Calculated properties

When Ni$_2$K$_7$Cl$_4$F$_7$ (I4/mmm) is calculated with r²SCAN, the volume per atom is 20.2 Å^3/atom.
When LaNa$_5$Se$_4$ (I222) is calculated with r2SCAN+rVV10, the volume per atom is 29.3 Å^3/atom.
When NaMgSb (P4/nmm) is calculated with rev-vdW-DF2, the volume per atom is 27.3 Å^3/atom. In the lab, it shows a volume of 27.57 Å³/atom (diffraction).
When Fe3GeO6 (Cc) is calculated with r2SCAN+U, the volume per atom is 10.8 Å^3/atom.